{"compound": "tetragonal Nd2VCrO6", "space_group": "P4/mmm, No. 123", "method": "SevenNet-l3i5 (machine-learned potential)", "lowest optical-branch frequency at the BZ center (negative for an imaginary mode) [cm^-1]": -97.06}
{"compound": "orthorhombic Zr3HfTi4Si8", "space_group": "Pmm2, No. 25", "method": "DFT (PBEsol)", "calculated band-gap energy [eV]": 0.0}
{"compound": "cubic CaV2O6", "space_group": "Fm-3m, No. 225", "system": "on the lattice of CaTa2O6", "method": "SevenNet-0 (machine-learned potential)", "v_L (polycrystal) [km s⁻¹]": 7.446, "polycrystalline transverse sound velocity [km s⁻¹]": 4.338, "θ_D^el [K]": 596.1}
{"compound": "β-Mn2V2O7", "space_group": "C2/m", "system": "+3% biaxial strain in the (100) plane, other dimensions held", "method": "DFT (r2SCAN)", "remark": "doubtful", "first-shell Mn bond distance (max.) [angstrom]": 2.231}
{"compound": "orthorhombic Ni3Pd3Sn2", "space_group": "Pmm2, No. 25", "method": "PET-OMat-S (machine-learned potential)", "lowest optical-branch frequency at the BZ center (negative for an imaginary mode) [cm^-1]": 85.27}
{"compound": "tetragonal Y4AlN5", "space_group": "I4/mmm, No. 139", "system": "on the lattice of Sc4AlN5", "method": "DFT (PBEsol)", "remark": "doubtful", "N(E) within ~0.2 eV of E_F [states/eV per atom]": 0.046}
{"compound": "orthorhombic In3Ga2AlP6", "space_group": "C222, No. 21", "method": "PET-OMAD-S (machine-learned potential)", "shear modulus (VRH average) [GPa]": 34.37, "Young's modulus (Voigt–Reuss–Hill average) [GPa]": 88.89, "ν (Hill average)": 0.293, "hardness (Vickers, empirical estimate) [GPa]": 5.190, "v_L (polycrystal) [km s⁻¹]": 5.258, "polycrystalline transverse sound velocity [km s⁻¹]": 2.845}
{"compound": "H-LaBO3", "system": "+2% uniaxial strain along [001], other dimensions held", "method": "DFT (PBE)", "⟨ε_∞⟩": 3.661, "mean long-wavelength refractive index": 1.913, "measured": "unstrained LaBO3 (Pnma): refractive index = 1.877 (powder, at 589 nm, middle principal value, grain immersion in white light)"}
{"compound": "hexagonal BeTiN2", "space_group": "P-6m2, No. 187", "method": "DFT-LDA", "remark": "doubtful: it includes the strain energy of another functional's geometry", "E_f [eV atom⁻¹]": -0.7}
{"compound": "rock-salt LiCl", "system": "at 1.5 GPa", "method": "DFT-LDA", "hole effective mass (harmonic mean over directions) [m_0]": 1.156}
{"compound": "rhombohedral NaLiNb2O6", "space_group": "R3, No. 146", "system": "+1.2% biaxial strain in the (0001) plane", "method": "mBJ", "hole effective mass (harmonic mean over directions) [m_0]": 3.617}
{"compound": "CuC2N2S2", "space_group": "P-1", "system": "-1% biaxial strain in the (010) plane", "method": "vdW-DF-cx", "N(E) within ~0.2 eV of E_F [states/eV per atom]": 0.303, "E(ε) − E(0) [meV/atom]": 0.351, "mean in-plane stress (negative in compression) [GPa]": -0.284}
{"compound": "MnFe", "space_group": "P4/mmm", "system": "-3% biaxial strain in the (100) plane", "method": "DFT (PBEsol)", "remark": "doubtful", "N(E) within ~0.2 eV of E_F [states/eV per atom]": 1.449, "mean Fermi velocity ⟨v_F⟩ [10⁵ m/s]": 3.342, "E(ε) − E(0) [meV/atom]": 41.27, "mean in-plane stress (negative in compression) [GPa]": -22.76}
{"compound": "rhombohedral GaAlP2", "space_group": "R3m, No. 160", "system": "at 1.5 GPa", "method": "DFT (r2SCAN)", "hole effective mass (harmonic mean over directions) [m_0]": 0.286}
{"compound": "rhombohedral Si5Ge4Sn", "space_group": "R3m, No. 160", "method": "rev-vdW-DF2", "N(E) within ~0.2 eV of E_F [states/eV per atom]": 0.074}
{"compound": "rhombohedral Au2InSnSb2", "space_group": "R3m, No. 160", "system": "-0.75% uniaxial strain along [0001]", "method": "DFT (PBE)", "lattice constant a [angstrom]": 4.927, "c-axis lattice parameter [angstrom]": 22.49, "theoretical density [g cm⁻³]": 9.180, "⟨d_NN⟩ [angstrom]": 2.876, "minimum first-shell distance around Sn [angstrom]": 2.856, "first-shell Sn bond distance (max.) [angstrom]": 3.453}
{"compound": "rutile SnO2", "space_group": "P42/mnm", "system": "+3% biaxial strain in the (001) plane, other dimensions held", "method": "DFT (PBE)", "remark": "without LO-TO splitting", "top zone-centre optical mode [cm^-1]": 638, "measured": "unstrained SnO2 (rutile, P42/mnm): highest zone-centre phonon = 777 cm⁻¹ (single crystal, B2g mode)"}
{"compound": "Sn3Si5", "space_group": "P-43m", "method": "DFT-LDA", "E_f [eV atom⁻¹]": 0.1}
{"compound": "tetragonal Sr2SnRuO6", "space_group": "P4/mmm, No. 123", "method": "DFT (PBEsol)", "N(E) within ~0.2 eV of E_F [states/eV per atom]": 0.491, "spin polarization near the Fermi level [%]": -4.91, "maximum spin magnetic moment on a single atom [μB]": 0.296}
{"compound": "monoclinic NiPS3", "space_group": "C2/m, No. 12", "method": "PBE+D2", "magnetic moment [μB per atom]": 0.0}
{"compound": "tetragonal Cs2CuBiBr6", "space_group": "P4/mmm, No. 123", "method": "PET-MAD-S 1.6 (machine-learned potential)", "E_f [eV atom⁻¹]": -1.3}
{"compound": "Cd2Zn2TeSe3", "space_group": "Fmm2", "method": "PET-OMat-S (machine-learned potential)", "E_f [eV atom⁻¹]": -0.6}
{"compound": "orthorhombic AgCuCoSn", "space_group": "Pmm2, No. 25", "method": "PET-OMat-S (machine-learned potential)", "remark": "without LO-TO splitting", "top zone-centre optical mode [cm^-1]": 227}
{"compound": "tetragonal La2RuAlO6", "space_group": "I4/m, No. 87", "method": "DFT (PBEsol)", "mean atomic volume [Å^3/atom]": 11}